Calculated properties

We ran DFT-PBEsol on beta-MoSi2 (P6222) and found that its D_calc is 6.345 g/cm3, its avg. NN distance rNN is 2.554 Å, its lattice parameter along the a axis is 4.581 Å, its c lattice constant is 6.573 Å and its mean distance d_avg of the 10 nearest atoms from the Mo site is 2.612 Å. In experiments on it, the density is 6.32 g/cm³ (β, CrSi2 type) and a = 4.602, c = 6.57 Å (powder XRD).
We ran DFT-PBE on gray antimony (Sb) and found that its D_calc is 6.345 g/cm3, its avg. NN distance rNN is 2.950 Å, its lattice parameter along the a axis is 4.377 Å, its c lattice constant is 11.53 Å and its mean distance d_avg of the 3 nearest atoms from the Sb site is 2.950 Å. Measurements on it find a density of 6.6 g/cm³ (specific gravity) and a = 4.308 Å (rhombohedral, hexagonal axes).